Simulation summary

crystal; space group; case; experimental value; functional; remark; result
rhombohedral barium titanate; R3m, No. 160; -; volume 12.83 Å³/atom (diffraction); OFR2; -; volume 12.7 A^3/atom
Sr2MnO3; Immm, No. 71; -; -; rigid-ion Morse (force field); doubtful: it relaxed to a cell whose proportions differ from the given one's by over 8%; volume 15.6 A^3/atom
HfTi2Au; P4/mmm, No. 123; -; -; DFT-PBEsol; -; "average DOS within approximately ±0.2 eV of the Fermi level 0.958 states/eV per atom; average Fermi velocity 2.333 10⁵ m/s; Voigt–Reuss–Hill shear modulus 53.11 GPa; aggregate Young's modulus Y (VRH) 140.5 GPa; elastic tensor component C11 216.5 GPa; elastic tensor component C12 70.17 GPa"
NbTi5C6; P-3m1, No. 164; +3% strain along [0001], no Poisson relaxation; -; DFT-PBEsol; without LO-TO splitting; highest-frequency Γ mode without LO–TO splitting 699 cm^-1